As measured, Pb3O4 (P42/mbc) has a volume of 18.20 Å³/atom (293 K, diffraction). optB86b-vdW gives minium (trilead tetraoxide) a volume of 19 A^3/atom. r²SCAN predicts that orthorhombic iridium(IV) selenide (Pnma, No. 62) has a cohesive energy per atom of 4.47 eV/atom. As measured, Cs2Hg6S7 (P42nm) has a = 13.958, c = 4.159 Å (tetragonal). PBE0 gives Cs2Hg6S7 (P42nm) an a-axis length of 14.180 Å and a cell parameter along the c axis of 4.211 Å. LDA gives Cs2Cd3Te4 (Ibam) a formation energy from the elements of -0.7 eV/atom.